DFT-PBEsol run on Al2 Co1 Ti1 (P4/mmm) finished: bulk modulus B0 = 141 GPa
vdW-DF3-opt1 run on Ga1 H5 K2 (P4/mmm) finished: calculated Eg = 0.90 eV
DFT (LDA) run on Ba1 Cu3 O6 Sr2 (C2/m) finished: DOS near EF (about ±0.4 eV) = 0.287 states/eV per atom
PET-OMat-S (machine-learned potential) run on ordered YFe2Si1.5Ge0.5 (Amm2), -1.2% biaxial strain in the (001) plane finished: energy difference ΔE with respect to the unstrained lattice = 2.676 meV per atom, mean biaxial stress (tension positive) = -2.304 GPa
DFT-r2SCAN run on Ba1 Si1 (Pnma) finished: density = 4.389 g/cc, mean NN distance = 2.955 Å, lattice parameter along the a axis = 9.405 Å, lattice parameter b = 4.135 Å, length of lattice vector c = 6.437 Å, average nearest-neighbor distance at the 6-coordinate Ba site = 3.461 Å [observed: Ba1 Si1 (Cmcm): density 4.433 g/cm³ (X-ray)]
DFT-HSE06 run on Co1 Ir1 Mn1 Si1 (F-43m), at 12 GPa finished: magnetization M = 1.25 μ_B/atom
DFT-HSE06 run on Ba1 Cu2 P2 (I4/mmm) finished: DOS near EF (about ±0.2 eV) = 0.410 states/eV per atom
DFT-r2SCAN run on ordered Cd0.4Hg0.4Zn0.2S (R3m), +1.5% biaxial strain in the (0001) plane, other dimensions held (remark: without LO-TO splitting) finished: ω_max(Γ) = 312 cm-1
PET-OMAD-S (machine-learned potential) run on AgCu (P4/nmm) finished: enthalpy of formation = 0.06 eV per atom
DFT-PBEsol run on In1 Mg2 Zr1 (P4/mmm) finished: bulk modulus B0 = 71 GPa
DFT-HSE06 run on MnCo2AuN (P4/mmm), on the lattice of MnCo2CuN finished: DOS near EF (about ±0.2 eV) = 0.172 states/eV per atom, near-EF spin polarization = -35.08 %, maximum atom-resolved spin moment = 3.578 μ_B
DFT-HSE06 run on ZnIn2S2Se2 (P1) (remark: without LO-TO splitting) finished: ω_max(Γ) = 319 cm-1
PBEsol+D3 run on Cu2SiS3 (Imm2) finished: V/N = 16.9 A^3/atom
AM05 run on Ge1 Si9 Sn2 (P3m1) finished: V/N = 22.4 A^3/atom
PET-OMat-S+D3(BJ) (machine-learned potential) run on Cs1 Te2 Y1 (R3m) finished: enthalpy of formation = -1.41 eV per atom
r²SCAN+D3(BJ) run on S1 Se5 Sn3 (P3m1) finished: directional harmonic mean hole mass ⟨1/mh*⟩⁻¹ = 0.535 m0
DFT-HSE06 run on N4 Ru1 Ti1 W2 (Amm2) finished: enthalpy of formation = -0.48 eV per atom
MACE-MPA-0 (machine-learned potential) run on Al2 Ga1 Zr1 (I4/mmm), at 5 GPa finished: lowest zone-center optical phonon frequency (negative if imaginary) = 78.23 cm-1
DFT-PBEsol run on Cu2 In1 Pd1 (P4/mmm) finished: DOS near EF (about ±0.2 eV) = 0.393 states/eV per atom, average Fermi velocity = 7.133 10⁵ m/s, G_VRH = 47.39 GPa, polycrystalline Young's modulus (Hill) = 128.4 GPa, elastic stiffness c11 = 192.2 GPa, elastic stiffness c12 = 129.0 GPa
DFT-PBEsol run on wurtzite SiC, +2.4% biaxial strain in the (11-20) plane finished: V/N = 10.8 A^3/atom [observed: unstrained SiC (P63mc): volume 10.34 Å³/atom (diffraction)]
PET-OMat-S+D3(BJ) (machine-learned potential) run on Al3 As1 P1 Sb1 (C2221), at 3 GPa finished: V/N = 22.8 A^3/atom
DFT (LDA) run on Al1 Cu3 (P4/mmm) finished: V/N = 11.6 A^3/atom
DFT-HSE06 run on Sc2InN3 (P-3m1), at 8 GPa finished: calculated lowest direct bandgap = 3.317 eV
DFT-PBEsol run on Al2WO6 (P-31m), at 7.5 GPa finished: lowest zone-center optical phonon frequency (negative if imaginary) = 263.3 cm-1, average lattice thermal conductivity at room temperature = 30.73 W m-1 K-1, κL (⊥ c, 300 K) = 29.08 W m-1 K-1, c-axis phonon thermal conductivity κph at room temperature = 34.02 W m-1 K-1, mean κ_lat of the monoisotopic crystal at room temperature = 31.12 W m-1 K-1
HSEsol run on zinc-blende CdSe (F-43m), +1.2% biaxial strain in the (110) plane finished: calculated Eg = 1.25 eV [observed: unstrained CdSe (zincblende, F-43m): band gap 1.7 eV (300 K)]
MS0 run on Co1 I6 Pb2 (C2/m) (remark: doubtful: it includes the strain energy of another functional's geometry) finished: enthalpy of formation = -0.62 eV per atom
MACE-MPA-0 (machine-learned potential) run on Au2 Ca1 Ge2 (I4/mmm) finished: V/N = 21.3 A^3/atom [observed: volume 20.08 Å³/atom (diffraction)]
DFT-PBEsol run on CsRbCaCl4 (I4mm) finished: conduction-band effective mass = 0.43 m0
DFT-HSE06 run on F4 La2 S2 Sr1 (I4/mmm), +0.5% biaxial strain in the (001) plane finished: V/N = 18.2 A^3/atom
SCAN+rVV10 run on Mg6Al2N (Fm-3m) finished: DOS near EF (about ±0.2 eV) = 0.428 states/eV per atom
DFT-PBEsol run on Al1 La1 Pd1 Zn2 (Imm2) finished: DOS near EF (about ±0.2 eV) = 0.691 states/eV per atom, G_VRH = 21.44 GPa, polycrystalline Young's modulus (Hill) = 59.47 GPa, polarization-averaged intraband plasma energy = 5.162 eV, direction-averaged resistivity scaling figure of merit (ρ0λ) = 10.21 10⁻¹⁶ Ω m², Poisson's ratio (Voigt–Reuss–Hill average) = 0.387
DFT-HSE06 run on Mg3BeSeTe3 (Pmm2) finished: calculated lowest direct bandgap = 2.928 eV